Simulation summary

| Compound | Space group | System | Theory | Result | expt. |
|---|---|---|---|---|---|
| CdGe₃C₂ | P3m1 | - | PET-OMat-S (machine-learned potential) | C44 41.42 GPa; polycrystalline Poisson's ratio ν (Hill average) 0.284; aggregate compressional wave velocity VP 4.681 km s⁻¹; speed of sound (shear waves, polycrystal) 2.572 km s⁻¹; Debye characteristic temperature from elastic data 329.6 K | - |
| Sn5Si3 | P-4m2 | - | MACE-MPA-0 (machine-learned potential) | C44 18.95 GPa; polycrystalline Poisson's ratio ν (Hill average) 0.362; theoretical Vickers hardness (Hv, empirical model) 2.436 GPa; aggregate compressional wave velocity VP 3.923 km s⁻¹; speed of sound (shear waves, polycrystal) 1.825 km s⁻¹; Debye characteristic temperature from elastic data 199.0 K | - |
| La₂RhPt₃Si₄ | P4̄m2 | - | PET-OMAD-S (machine-learned potential) | C44 70.78 GPa; polycrystalline Poisson's ratio ν (Hill average) 0.343; aggregate compressional wave velocity VP 4.581 km s⁻¹; speed of sound (shear waves, polycrystal) 2.239 km s⁻¹; Debye characteristic temperature from elastic data 287.4 K | - |
| MnFe₅In₄ | P4/mmm | - | PET-OMat-S (machine-learned potential) | C44 60.00 GPa; polycrystalline Poisson's ratio ν (Hill average) 0.338 | - |
| Nb₄B₂GeSe | P6̄m2 | - | MACE-MPA-0 (machine-learned potential) | C44 91.11 GPa; polycrystalline Poisson's ratio ν (Hill average) 0.276; aggregate compressional wave velocity VP 5.759 km s⁻¹; speed of sound (shear waves, polycrystal) 3.204 km s⁻¹; Debye characteristic temperature from elastic data 431.9 K | - |
| In₃Al₃As₂Sb₄ | P3m1 | on the lattice of Ga3Al3As2Sb4 | PET-OMAD-S (machine-learned potential) | C44 18.68 GPa; polycrystalline Poisson's ratio ν (Hill average) 0.368; aggregate compressional wave velocity VP 4.423 km s⁻¹; speed of sound (shear waves, polycrystal) 2.022 km s⁻¹; Debye characteristic temperature from elastic data 226.5 K | - |
| LiYbCu₂P₂ | P3̄m1 | - | PET-OMat-S (machine-learned potential) | C44 44.16 GPa; polycrystalline Poisson's ratio ν (Hill average) 0.221; aggregate compressional wave velocity VP 4.588 km s⁻¹; speed of sound (shear waves, polycrystal) 2.745 km s⁻¹; Debye characteristic temperature from elastic data 368.8 K | - |
| Rb₂NaP | P6₃/mmc | - | SevenNet-0 (machine-learned potential) | C44 9.30 GPa; polycrystalline Poisson's ratio ν (Hill average) 0.306; aggregate compressional wave velocity VP 2.931 km s⁻¹; speed of sound (shear waves, polycrystal) 1.550 km s⁻¹; Debye characteristic temperature from elastic data 158.0 K | - |
| Ta₃TiC₂Ge₂ | P3m1 | - | PET-OMat-S (machine-learned potential) | C44 149.9 GPa; polycrystalline Poisson's ratio ν (Hill average) 0.265; aggregate compressional wave velocity VP 5.435 km s⁻¹; speed of sound (shear waves, polycrystal) 3.074 km s⁻¹; Debye characteristic temperature from elastic data 422.0 K | - |
| CdV₂O₆ | P3̄1m | - | CHGNet 0.3.0 (machine-learned potential) | C44 22.06 GPa; polycrystalline Poisson's ratio ν (Hill average) 0.371; aggregate compressional wave velocity VP 5.393 km s⁻¹; speed of sound (shear waves, polycrystal) 2.444 km s⁻¹; Debye characteristic temperature from elastic data 360.3 K | - |
| CoMn | P3̄m1 | - | PET-OMat-S (machine-learned potential) | C44 75.97 GPa; polycrystalline Poisson's ratio ν (Hill average) 0.178; aggregate compressional wave velocity VP 5.112 km s⁻¹; speed of sound (shear waves, polycrystal) 3.198 km s⁻¹; Debye characteristic temperature from elastic data 461.3 K | - |
| AgGaTe₂ | P4̄m2 | - | DFT-PBEsol | C44 23.66 GPa; polycrystalline Poisson's ratio ν (Hill average) 0.352; aggregate compressional wave velocity VP 3.454 km s⁻¹; speed of sound (shear waves, polycrystal) 1.651 km s⁻¹; Debye characteristic temperature from elastic data 178.2 K | AgGaTe2 (I-42d): longitudinal speed of sound 2.99 km/s; AgGaTe2 (chalcopyrite, I-42d): Debye temperature 212 K |